First-principles data

Within r2SCAN+rVV10, triclinic CuC3H6S3I (No. 2) is found to have a slope of Eg versus pressure of -44.2 meV/GPa, a calculated bandgap volume deformation potential αV of 0.62 eV, a calculated change in the smallest direct energy gap per unit volumetric strain of 0.99 eV and a bulk modulus under hydrostatic loading of 14.0 GPa. Within r2SCAN+U, monoclinic BiVSbO6 (No. 15) is found to have a slope of Eg versus pressure of -16.1 meV/GPa, a calculated bandgap volume deformation potential αV of 2.26 eV, a calculated change in the smallest direct energy gap per unit volumetric strain of 3.03 eV, a relative change in magnetic moment per unit volumetric strain, (dM/M)/(dV/V) of 0.32 and a bulk modulus under hydrostatic loading of 141 GPa. triclinic Zn4NiSe5 (No. 1) was studied in DFT (r2SCAN), where its slope of Eg versus pressure equals -26.2 meV/GPa, its calculated bandgap volume deformation potential αV equals 1.68 eV, its calculated change in the smallest direct energy gap per unit volumetric strain equals 0.92 eV, its relative change in magnetic moment per unit volumetric strain, (dM/M)/(dV/V) equals 0.36 and its bulk modulus under hydrostatic loading equals 64.0 GPa. Within DFT (r2SCAN), triclinic CrW2TeO12 (No. 1) is found to have a slope of Eg versus pressure of 48.4 meV/GPa, a calculated bandgap volume deformation potential αV of -2.78 eV and a bulk modulus under hydrostatic loading of 57.3 GPa. tetragonal Ba3Ti2O7 (No. 139) was studied in DFT (r2SCAN), where its slope of Eg versus pressure equals 15.4 meV/GPa, its calculated bandgap volume deformation potential αV equals -1.99 eV, its calculated change in the smallest direct energy gap per unit volumetric strain equals -1.03 eV and its bulk modulus under hydrostatic loading equals 129 GPa. Within DFT (r2SCAN), orthorhombic SbP3O9 (No. 20) is found to have a slope of Eg versus pressure of -47.5 meV/GPa, a calculated bandgap volume deformation potential αV of 2.13 eV, a calculated change in the smallest direct energy gap per unit volumetric strain of 1.36 eV and a bulk modulus under hydrostatic loading of 44.7 GPa. When VO2 (monoclinic M1, P21/c) is measured, the bulk modulus is 213 GPa (300 K, high-pressure powder XRD). tetragonal vanadium dioxide (VO2) (No. 87) was studied in r2SCAN+U, where its slope of Eg versus pressure equals -4.0 meV/GPa, its calculated bandgap volume deformation potential αV equals 0.59 eV, its calculated change in the smallest direct energy gap per unit volumetric strain equals -0.63 eV, its relative change in magnetic moment per unit volumetric strain, (dM/M)/(dV/V) equals 0.47 and its bulk modulus under hydrostatic loading equals 146 GPa. C9H24Cl2N2O (P-1) was studied in r2SCAN+rVV10, where its slope of Eg versus pressure equals 233 meV/GPa, its calculated bandgap volume deformation potential αV equals -3.00 eV, its calculated change in the smallest direct energy gap per unit volumetric strain equals -3.05 eV and its bulk modulus under hydrostatic loading equals 12.8 GPa. Within r2SCAN+rVV10, orthorhombic C2H2Cl2Cu2N3 (No. 52) is found to have a slope of Eg versus pressure of 7.0 meV/GPa, a calculated bandgap volume deformation potential αV of -0.24 eV, a calculated change in the smallest direct energy gap per unit volumetric strain of 0.07 eV, a relative change in magnetic moment per unit volumetric strain, (dM/M)/(dV/V) of 0.10 and a bulk modulus under hydrostatic loading of 34.4 GPa. trigonal AgPd2O3 (No. 164) was studied in DFT (r2SCAN), where its slope of Eg versus pressure equals -4.3 meV/GPa, its calculated bandgap volume deformation potential αV equals 0.38 eV, its calculated change in the smallest direct energy gap per unit volumetric strain equals 0.93 eV and its bulk modulus under hydrostatic loading equals 88.1 GPa. CuInO(PO4) (Pnma) was studied in DFT (r2SCAN), where its slope of Eg versus pressure equals 6.0 meV/GPa, its calculated bandgap volume deformation potential αV equals -0.86 eV, its calculated change in the smallest direct energy gap per unit volumetric strain equals -0.88 eV, its relative change in magnetic moment per unit volumetric strain, (dM/M)/(dV/V) equals 0.00 and its bulk modulus under hydrostatic loading equals 142 GPa. orthorhombic Ba2MgS3 (No. 62) was studied in r2SCAN+rVV10, where its slope of Eg versus pressure equals -36.5 meV/GPa, its calculated bandgap volume deformation potential αV equals 1.73 eV, its calculated change in the smallest direct energy gap per unit volumetric strain equals 1.73 eV and its bulk modulus under hydrostatic loading equals 47.6 GPa. Within r2SCAN+U, rhombohedral CaNi2(PO4)2 (No. 148) is found to have a slope of Eg versus pressure of 8.5 meV/GPa, a calculated bandgap volume deformation potential αV of -0.68 eV, a calculated change in the smallest direct energy gap per unit volumetric strain of -0.68 eV, a relative change in magnetic moment per unit volumetric strain, (dM/M)/(dV/V) of 0.02 and a bulk modulus under hydrostatic loading of 80.6 GPa. monoclinic NiSb2Se4 (No. 12) was studied in r2SCAN+rVV10, where its slope of Eg versus pressure equals -197 meV/GPa, its calculated bandgap volume deformation potential αV equals 4.76 eV, its calculated change in the smallest direct energy gap per unit volumetric strain equals 4.91 eV, its relative change in magnetic moment per unit volumetric strain, (dM/M)/(dV/V) equals 0.31 and its bulk modulus under hydrostatic loading equals 24.2 GPa. Within DFT (r2SCAN), orthorhombic Eu5(BO3)3Cl (No. 20) is found to have a slope of Eg versus pressure of -2.6 meV/GPa, a calculated bandgap volume deformation potential αV of 0.21 eV, a calculated change in the smallest direct energy gap per unit volumetric strain of 0.19 eV, a relative change in magnetic moment per unit volumetric strain, (dM/M)/(dV/V) of 0.01 and a bulk modulus under hydrostatic loading of 82.2 GPa. Within r2SCAN+rVV10, CdC2O4·3H2O (P-1) is found to have a slope of Eg versus pressure of -36.3 meV/GPa, a calculated bandgap volume deformation potential αV of 1.05 eV and a bulk modulus under hydrostatic loading of 28.9 GPa. Within r2SCAN+rVV10, rhombohedral Sr8CaP6 (No. 148) is found to have a slope of Eg versus pressure of -111 meV/GPa, a calculated bandgap volume deformation potential αV of 4.30 eV, a calculated change in the smallest direct energy gap per unit volumetric strain of 2.48 eV and a bulk modulus under hydrostatic loading of 38.7 GPa. Within r2SCAN+rVV10, CdIn4As4S (R3m) is found to have a slope of Eg versus pressure of 66.9 meV/GPa, a calculated bandgap volume deformation potential αV of -4.01 eV, a calculated change in the smallest direct energy gap per unit volumetric strain of -4.01 eV and a bulk modulus under hydrostatic loading of 60.0 GPa. monoclinic Na2Th(PO4)2 (No. 15) was studied in DFT (r2SCAN), where its slope of Eg versus pressure equals 6.7 meV/GPa, its calculated bandgap volume deformation potential αV equals -0.35 eV, its calculated change in the smallest direct energy gap per unit volumetric strain equals -0.27 eV and its bulk modulus under hydrostatic loading equals 52.6 GPa. tetragonal SrAg2V4O12 (No. 125) was studied in DFT (r2SCAN), where its slope of Eg versus pressure equals -69.0 meV/GPa, its calculated bandgap volume deformation potential αV equals 4.09 eV, its calculated change in the smallest direct energy gap per unit volumetric strain equals 4.09 eV and its bulk modulus under hydrostatic loading equals 59.3 GPa. Ca3Al2N4 (C2/c) was studied in DFT (r2SCAN), where its slope of Eg versus pressure equals -0.1 meV/GPa, its calculated bandgap volume deformation potential αV equals 0.01 eV, its calculated change in the smallest direct energy gap per unit volumetric strain equals 0.01 eV and its bulk modulus under hydrostatic loading equals 120 GPa. YScIrO6 (P-31c) was studied in DFT (r2SCAN), where its slope of Eg versus pressure equals -5.4 meV/GPa, its calculated bandgap volume deformation potential αV equals 0.79 eV, its calculated change in the smallest direct energy gap per unit volumetric strain equals 0.97 eV, its relative change in magnetic moment per unit volumetric strain, (dM/M)/(dV/V) equals 0.13 and its bulk modulus under hydrostatic loading equals 148 GPa. cubic LaCu3Co4O12 (No. 204) was studied in r2SCAN+U, where its slope of Eg versus pressure equals 6.9 meV/GPa, its calculated bandgap volume deformation potential αV equals -1.65 eV, its calculated change in the smallest direct energy gap per unit volumetric strain equals -1.62 eV and its bulk modulus under hydrostatic loading equals 240 GPa. Ag2TeO4 (C2/c) was studied in DFT (r2SCAN), where its slope of Eg versus pressure equals 2.3 meV/GPa, its calculated bandgap volume deformation potential αV equals -0.20 eV, its calculated change in the smallest direct energy gap per unit volumetric strain equals -0.20 eV and its bulk modulus under hydrostatic loading equals 87.3 GPa. monoclinic Na2Sn2S3 (No. 8) was studied in r2SCAN+rVV10, where its slope of Eg versus pressure equals -143 meV/GPa, its calculated bandgap volume deformation potential αV equals 3.56 eV, its calculated change in the smallest direct energy gap per unit volumetric strain equals 3.52 eV and its bulk modulus under hydrostatic loading equals 24.8 GPa. trigonal Sr2LaF7 (No. 156) was studied in DFT (r2SCAN), where its slope of Eg versus pressure equals 44.6 meV/GPa, its calculated bandgap volume deformation potential αV equals -3.90 eV, its calculated change in the smallest direct energy gap per unit volumetric strain equals -4.19 eV and its bulk modulus under hydrostatic loading equals 87.3 GPa. Within r2SCAN+rVV10, tetragonal In2AlF5 (No. 107) is found to have a slope of Eg versus pressure of -258 meV/GPa, a calculated bandgap volume deformation potential αV of 4.17 eV, a calculated change in the smallest direct energy gap per unit volumetric strain of 3.84 eV and a bulk modulus under hydrostatic loading of 16.2 GPa. Within r2SCAN+U, monoclinic nickel ultraphosphate (NiP4O11) (No. 14) is found to have a slope of Eg versus pressure of 39.0 meV/GPa, a calculated bandgap volume deformation potential αV of -1.27 eV, a calculated change in the smallest direct energy gap per unit volumetric strain of -1.20 eV, a relative change in magnetic moment per unit volumetric strain, (dM/M)/(dV/V) of -0.02 and a bulk modulus under hydrostatic loading of 32.6 GPa. Within DFT (r2SCAN), tetragonal Sr4PtTi3O12 (No. 83) is found to have a slope of Eg versus pressure of 15.8 meV/GPa, a calculated bandgap volume deformation potential αV of -2.97 eV and a bulk modulus under hydrostatic loading of 188 GPa. monoclinic CaAl2SiO6 (No. 9) was studied in DFT (r2SCAN), where its slope of Eg versus pressure equals 52.9 meV/GPa, its calculated bandgap volume deformation potential αV equals -7.70 eV, its calculated change in the smallest direct energy gap per unit volumetric strain equals -7.77 eV and its bulk modulus under hydrostatic loading equals 146 GPa. Within r2SCAN+rVV10, hexagonal KPb2(CO3)2F (No. 194) is found to have a slope of Eg versus pressure of 11.6 meV/GPa, a calculated bandgap volume deformation potential αV of -0.65 eV, a calculated change in the smallest direct energy gap per unit volumetric strain of -4.22 eV and a bulk modulus under hydrostatic loading of 56.4 GPa. Within DFT (r2SCAN), T′-neodymium cuprate (No. 139) (remark: 4f levels left out; 4f moments left out) is found to have a slope of Eg versus pressure of 3.1 meV/GPa, a calculated bandgap volume deformation potential αV of -0.46 eV, a calculated change in the smallest direct energy gap per unit volumetric strain of -0.24 eV, a relative change in magnetic moment per unit volumetric strain, (dM/M)/(dV/V) of 0.12 and a bulk modulus under hydrostatic loading of 147 GPa.